crystal; symmetry; system; functional; remark; net moment [μB/atom]; experiment
TaOsAgO₆; P312; biaxially strained by -1% in the (0001) plane; r2SCAN; -; 0.22; -
Ga₂CrTeO₈; Cmmm; keeping the In₂CrTeO₈ lattice; r2SCAN; -; 0.17; -
MgMnSi; P4/nmm; -; PBEsol+SOC; -; 0.63; -
YHf2Co3; P4/mmm; -; LDA; doubtful; 0.00; -
LaEuAg₂Cu₂Ge₄; C222; keeping the SrEuAg₂Cu₂Ge₄ lattice; PBEsol; -; 0.68; -
CoNi3Se4; P-43m; -1.5% biaxial strain in the (110) plane, other dimensions held; mBEEF; -; 0.15; -
Co3PdNi2; Amm2; -; HISS; -; 1.29; -
Pt₃Ni; P4/mmm; under uniaxial strain of +1.6% in the [001] direction; r2SCAN; -; 0.50; -
Co₂Pt₄AuPd; P4mm; -; HSE12; -; 0.71; -
In2VF6; C2/m; spins alternating (010) planes; PBE0; -; 0.00; -
Fe4ZnGa; C2/m; spins 120° spiral; PBEsol; -; 0.00; -
UHg₂; P6/mmm; -; LDA; -; 0.99; -
wolframite-type MnMoO₄; -; biaxially strained by -1.5% in the (001) plane; LC-ωPBE; -; 0.83; -
Ti₆In₂C; Fm-3m; -; BEEF-vdW; -; 0.26; -
TlFeCl₆; R-3; -; B3PW91; -; 0.62; -
Fe₃C; P6₃22; (0001)-plane biaxial strain: -2.25%, cell clamped out of plane; LDA; -; 1.18; unstrained Fe3C (cementite, Pnma): saturation moment per atom = 1.2 μB (291 K, average per Fe atom at 18 C)
Heusler NbCo₂Al; -; -; HSE06; -; 0.50; saturation moment per atom = 0.338 μB (L2_1)
Ti2NbCu6Al3; P4/mmm; -; r2SCAN; -; 0.15; -
SrMnIrAs₂; F222; under uniaxial strain of +1.6% in the [001] direction; optPBE-vdW; -; 0.00; -
Hf₂TiO₅; Cmc2₁; under 4 GPa; r2SCAN; -; 0.25; -
TiTe₃; P4/mmm; keeping the SnTe₃ lattice; r2SCAN; doubtful; 0.46; -
CeRu₂As₂; I4/mmm; biaxially strained by -1% in the (001) plane; PBEsol; -; 0.07; unstrained CeRu2As2 (I4/mmm): saturation moment per atom = 0.234 μB (powder, in a saturating field, along c, 2 K, high-field magnetisation along the easy axis)
Y₂MnNi₄P₃; P-4m2; -; HSE06; -; 0.43; -
magnesiochromite (MgCr₂O₄); -; -; r2SCAN; not the ground state; 0.86; -